Computed values

PBEsol run on HgZn₃S₃Te (Cm, monoclinic) finished: shortest S–X distance (X in the first shell) = 2.350 Å, maximum distance from S to its first-shell neighbors = 2.540 Å
PBEsol+D3 run on indium gallium aluminum selenide In₂GaAlSe₆ (P6̄m2, hexagonal) finished: volume per atom = 24.4 A^3/atom
PBE run on LuYIn₄Ga₂ intermetallic (Pmm2, orthorhombic) (remark: doubtful: it includes the strain energy of another functional's geometry) finished: E_form = -0.39 eV per atom
PBE run on MgGeN₂ (magnesium germanium nitride) (R3̄m, rhombohedral), [0001] axis strained uniaxially by +1.6% finished: a = 2.988 Å, length of lattice vector c = 15.27 Å, density = 5.270 g cm⁻³, nearest-neighbor distance averaged over all atoms = 2.105 Å, shortest N–X distance (X in the first shell) = 2.064 Å, maximum distance from N to its first-shell neighbors = 2.230 Å; vs lab value: unstrained MgGeN2 (Pna21): density 4.41 g/cm³ (X-ray density, X-ray powder diffraction)
PBE run on scandium gallium aluminum oxide Sc₂GaAlO₆ (R3, rhombohedral) finished: calculated band gap = 4.32 eV
MACE-MPA-0 (machine-learned potential) run on NiSi (nickel monosilicide) (Pmmn, orthorhombic), [010] axis strained uniaxially by +2.4% (remark: doubtful: it relaxed to a cell whose proportions differ from the given one's by over 8%) finished: wavenumber of the lowest-lying optical phonon at the Brillouin zone centre (negative if imaginary) = 150.8 1/cm
RPBE run on Al₅InN₄As₂ (Cm, monoclinic) finished: electronic DOS in a window of about ±0.4 eV centered on the Fermi energy = 0.045 states/eV per atom
revTPSS run on KScSn2O6 (Amm2) finished: mh* (harmonic average over directions) = 1.599 m_e
r²SCAN run on MgZn3O4 (Pmm2) finished: volume per atom = 11.8 A^3/atom
optB88-vdW run on lead mercury telluride PbHgTe₂ (R3̄m, rhombohedral), at 2 GPa finished: electronic DOS in a window of about ±0.2 eV centered on the Fermi energy = 0.362 states/eV per atom, average Fermi velocity = 6.714 10⁵ m/s
PBE run on Cu₂H₂OS (Pm, monoclinic) (remark: doubtful) finished: length of lattice vector c = 4.410 Å
LDA run on MnAs (manganese arsenide) (Pnma, orthorhombic), under biaxial strain of -1% in the (001) plane finished: calculated band gap = 0.00 eV; vs lab value: unstrained MnAs (P63/mmc): band gap 0 eV (a metal, no gap)